Simulation summary

## cubic ordered AlSb₀.₇₅P₀.₂₅ in P4̄3m, No. 215, biaxial ε∥ = -1%, (001) plane
DFT-PBEsol results
remark: without LO-TO splitting
top zone-centre optical mode: 369 cm⁻¹

## monoclinic TaSnPt₂Te₈ in P2/m, No. 10, biaxial ε∥ = +0.75%, (001) plane
r2SCAN+D3(BJ) results
atomic volume: 28.1 Å3/atom

## orthorhombic Sr₂Sc₂CoO₆ in Cmce, No. 64
DFT-r2SCAN results
calculated band gap on the k-point mesh, which may exceed the true gap (0 if below 0.1 eV): 0.00 eV

## CoFe in Amm2, +1.2% biaxial strain in the (100) plane
DFT-PBEsol results
a-axis lattice constant: 3.924 Å
b lattice parameter: 2.819 Å
unit-cell parameter c: 11.99 Å
density: 8.625 g/cm^3
mean nearest-neighbour distance: 2.416 Å
shortest Co–X distance (X in the first shell): 2.416 Å
experimental value: unstrained CoFe (wairauite, Pm-3m): density = 8.23 g/cm³ (calculated from X-ray cell)

## monoclinic ordered Ga₀.₇₅Al₀.₂₅P in Cm, No. 8
rVV10 results
harmonic mean of the directional hole effective masses: 0.219 m₀

## orthorhombic ordered LiCl₀.₇₅Br₀.₂₅ in Cmmm, No. 65, uniaxial [100] strain of -2%
DFT-PBE results
min. optical phonon freq. at Γ (imag. as negative): 86.94 cm⁻¹

## TaGe2 in I4/mmm, at 3 GPa
WC+SOC results
mean density of states in a window of roughly ±0.2 eV centred on EF: 0.267 states/eV per atom
⟨vF⟩: 7.836 10⁵ m/s

## monoclinic FeCoB₂ in P2₁/m, No. 11, biaxial ε∥ = -2%, (100) plane
DFT-PBEsol results
a-axis lattice constant: 3.998 Å
b lattice parameter: 2.942 Å
unit-cell parameter c: 5.078 Å
density: 7.583 g/cm^3
mean nearest-neighbour distance: 1.936 Å
shortest Co–X distance (X in the first shell): 2.064 Å

## hexagonal zinc selenide
DFT-PBEsol results
a-axis lattice constant: 3.974 Å
unit-cell parameter c: 6.530 Å
density: 5.369 g/cm^3
mean nearest-neighbour distance: 2.437 Å
experimental value: a = 4, c = 6.54 Å (hexagonal), density = 5.266 g/cm³ (wurtzite)

## Mg2CdHg3O6 in R3, -1% biaxial strain in the (0001) plane
DFT-PBEsol results
perpendicular strain ε⊥ along the (0001) normal: 0.972 %

## orthorhombic ordered Mg₀.₅Zn₀.₅O in Pmn2₁, No. 31, biaxial ε∥ = +0.8%, (001) plane
DFT-PBE results
remark: without LO-TO splitting
top zone-centre optical mode: 525 cm⁻¹

## 1T-HfS2 in P-3m1, +2% uniaxial strain along [1-100], other dimensions held
r2SCAN+D3(BJ)-ATM results
calculated band gap: 1.42 eV
experimental value: unstrained HfS2 (P-3m1): band gap = 1.9 eV

## rhombohedral ordered Ta₀.₅Nb₀.₅C in R3̄m, No. 166
DFT-PBE results
mean density of states in a window of roughly ±0.2 eV centred on EF: 0.350 states/eV per atom
⟨vF⟩: 7.311 10⁵ m/s
unscreened plasma energy averaged over polarisation directions: 7.120 eV
in-plane Drude plasma frequency: 7.332 eV
ħω_p,c: 6.677 eV
bulk resistivity × MFP, directional mean: 7.924 10⁻¹⁶ Ω m²

## monoclinic Zn₃STe₂ in Cm, No. 8, biaxial ε∥ = +1.5%, (010) plane
Stillinger-Weber (force field) results
atomic volume: 25.9 Å3/atom

## tetragonal ScTaO₄ (scandium tantalate) in P4̄m2, No. 115
DFT-PBE results
electron band mass: 0.65 m₀

## hexagonal boron nitride, uniaxial [11̄00] strain of -1.6%
DFT (LDA) results
remark: doubtful
harmonic mean of the directional hole effective masses: 1.055 m₀

## GaAl2Sb3 in P3m1, +0.8% biaxial strain in the (10-10) plane
DFT-PBEsol results
min. optical phonon freq. at Γ (imag. as negative): 43.02 cm⁻¹

## Al2GaP2As in P3m1, +1.5% biaxial strain in the (10-10) plane
GW (G0W0 from PBE) results
calculated lowest direct band-gap energy E_dir: 1.848 eV

## cubic Mn₃SnC in Pm3̄m, No. 221, biaxial ε∥ = +1%, (001) plane
DFT-PBE results
mean density of states in a window of roughly ±0.2 eV centred on EF: 0.819 states/eV per atom
DOS spin polarization near EF: -34.15 %
maximum spin magnetic moment on a single atom: 1.181 μB
E(ε) − E(0): 3.224 meV per atom
mean biaxial stress (tension positive): 4.347 GPa
experimental value: unstrained Mn3SnC (cubic antiperovskite, Pm-3m): ordered moment = 2.5 μB (for Mn, 6 K, neutron powder diffraction)

## monoclinic Sn₂ZnO₃ in C2/m, No. 12, +3% (001) biaxial strain, out-of-plane dimension fixed
HSE06@PBE results
calculated band gap: 1.95 eV

## GeP (germanium phosphide), ultrathin sheet, isotropic in-plane strain of -0.5%
GLLB-SC results
harmonic mean of the directional hole effective masses: 0.452 m₀

## orthorhombic ScTaH₂ in Pmmm, No. 47
PET-OMat-S (machine-learned potential) results
atomic volume: 11.5 Å3/atom

## monoclinic HfZr₃TiN₅ in Cm, No. 8, uniaxial [001] strain of +1.2%
DFT-PBE results
mean density of states in a window of roughly ±0.2 eV centred on EF: 0.361 states/eV per atom

## cubic barium titanate in Pm3̄m, No. 221
DFT-PBEsol results
calculated lowest direct band-gap energy E_dir: 1.878 eV
experimental value: band gap = 3.41 eV (thermal gap from high-temperature equilibrium conductivity (above 600 C), conductivity minimum vs PO2)

## Sr2Cr2In in C2/c
DFT-PBE results
atomic volume: 29.3 Å3/atom

## CsRbCoF4 in Pnma
DFT-r2SCAN results
maximum spin magnetic moment on a single atom: 2.690 μB

## monoclinic Mn₆PtNi₅ in P2/m, No. 10, biaxial ε∥ = -2.4%, (010) plane
DFT-PBE results
mean density of states in a window of roughly ±0.4 eV centred on EF: 0.692 states/eV per atom
DOS spin polarization near EF: -36.32 %
maximum spin magnetic moment on a single atom: 3.613 μB
E(ε) − E(0): 3.713 meV per atom
mean biaxial stress (tension positive): -1.598 GPa

## tetragonal Pb₂AlTaO₆ in P4/mmm, No. 123, biaxial ε∥ = +1%, (001) plane
DFT-r2SCAN results
harmonic mean of the directional hole effective masses: 0.486 m₀
E(ε) − E(0): 2.502 meV per atom
mean biaxial stress (tension positive): 3.665 GPa

## Sn4S5Se3 in Cm
DFT-PBEsol results
remark: doubtful
harmonic mean of the directional hole effective masses: 0.544 m₀

## tetragonal La₂Rh₂Li in P4/mbm, No. 127
RPBE results
mean density of states in a window of roughly ±0.2 eV centred on EF: 0.747 states/eV per atom
G_VRH: 15.74 GPa
modulus of elasticity (Hill average): 43.49 GPa
elastic stiffness coefficient c11: 68.41 GPa
elastic stiffness coefficient c12: 53.63 GPa
elastic stiffness coefficient c13: 53.40 GPa

## orthorhombic IrMoO₅ in Amm2, No. 38, +3.6% (001) biaxial strain, out-of-plane dimension fixed
MACE-MPA-0 (machine-learned potential) results
E(ε) − E(0): 42.86 meV per atom
mean biaxial stress (tension positive): 12.77 GPa

## trigonal Al₃PAs₂ in P3m1, No. 156
DFT-PBEsol results
atomic volume: 22.1 Å3/atom